Benchmark for C8H5FO4 (P21/m)

Volume: calculated: r²SCAN+rVV10 9.85 Å³/atom | lab: 10.71 Å³/atom (297 K, diffraction)